Simulation summary

Crystal  Symmetry  Case  experimental value  Functional  Remark  Volume [Å³ per atom]
ordered CdS0.25Se0.5Te0.25  P-4m2  -  -  r2SCAN  -  29.4
Al7P2As3Bi2  R3m  -  -  SevenNet-l3i5 (machine-learned potential)  -  25.2
Ti2V2NiZn  I-4m2  -  -  HSE06  -  14.0
NbAsS  Immm  -  -  PET-MAD-S 1.6 (machine-learned potential)  -  17.7
ScZn2NiB  P4/mmm  -  -  HSE06  -  13.6
InSnTe3  P-31m  -  -  rVV10  -  35.5
Pd4Si  Cmmm  -  -  PET-OMat-S (machine-learned potential)  -  15.5
TaAu2  P6/mmm  -  -  PBEsol  -  16.8
CaCuPtSi2  I-4m2  +1.2% biaxial strain in the (001) plane  -  r2SCAN  -  17.0
NaLa2RuO6  C2/m  -  NaLa2RuO6 (P21/c): volume = 13.24 Å³/atom (diffraction)  HSEsol  not the ground state  12.8
CoGe2  Fm-3m  -  -  SCAN+rVV10  -  14.3
KHBr2  R-3m  -  -  HSE06  -  37.4